Computed values

c-boron nitride by DFT (PBE) -> G_Hill 384.7 GPa, Young's modulus (Voigt–Reuss–Hill average) 858.1 GPa, elastic stiffness constant C11 781.3 GPa, elastic stiffness constant C12 167.1 GPa, elastic stiffness constant C44 447.2 GPa [experiment: shear modulus = 410 GPa (zincblende, ceramic, resonance ultrasound spectroscopy with micromechanics correction), Young's modulus = 833 GPa (zincblende), C11 = 820 GPa (cubic (c-BN)), C12 = 190 GPa, C44 = 480 GPa]
Al2Sc3N5 (C2/m) by MACE-MPA-0 (machine-learned potential) -> G_Hill 145.8 GPa, Young's modulus (Voigt–Reuss–Hill average) 358.2 GPa
ordered Cd₀.₇₅Zn₀.₂₅Te (#215) by Stillinger-Weber (force field) -> G_Hill 20.49 GPa, Young's modulus (Voigt–Reuss–Hill average) 53.45 GPa, elastic stiffness constant C11 66.86 GPa, elastic stiffness constant C12 34.76 GPa, elastic stiffness constant C44 24.13 GPa, Poisson's ratio (Voigt–Reuss–Hill average) 0.304
MoW₂O₉ (#65) by PET-MAD-S 1.6 (machine-learned potential) -> G_Hill 111.0 GPa, Young's modulus (Voigt–Reuss–Hill average) 272.6 GPa, Poisson's ratio (Voigt–Reuss–Hill average) 0.229, isotropic aggregate V_P 7.474 km/s, polycrystalline transverse sound velocity 4.434 km/s, Debye characteristic temperature from elastic data 594.1 K